Calculations on cubic strontium titanium trioxide (-1% uniaxial strain parallel to [110]) with DFT-PBEsol yield a volume of 11.7 Å³ per atom. When unstrained SrTiO3 (Pm-3m) is measured, the volume is 11.91 Å³/atom (diffraction).

Calculations on MgZn$_2$O$_3$ [Cmc2$_1$] (ordered, space group Cmc21, 56% unlike pairs) with rigid-ion Morse (force field) yield a volume of 11.8 Å³ per atom.

With PET-OMat-S (machine-learned potential), we obtain for Ti$_6$CN$_5$ [C2/m] (biaxial ε$_∥$ = -3%, (001) plane) a volume of 9.3 Å³ per atom.

Calculations on ordered Ta$_{0.25}$Nb$_{0.75}$N [Pmm2] with DFT-PBEsol yield a volume of 10.6 Å³ per atom.

Calculations on Ni$_2$Ga [Cmmm] with MACE-MPA-0 (machine-learned potential) yield a volume of 12.0 Å³ per atom.

With DFT-PBE, we obtain for TaGa [P4/mmm] a volume of 16.6 Å³ per atom.

Calculations on Cd$_3$HgZnS$_5$ [Cm] with MACE-MPA-0 (machine-learned potential) yield a volume of 25.1 Å³ per atom.

Calculations on ScTi6Nb [P-6m2] with MACE-MPA-0 (machine-learned potential) yield a volume of 17.9 Å³ per atom.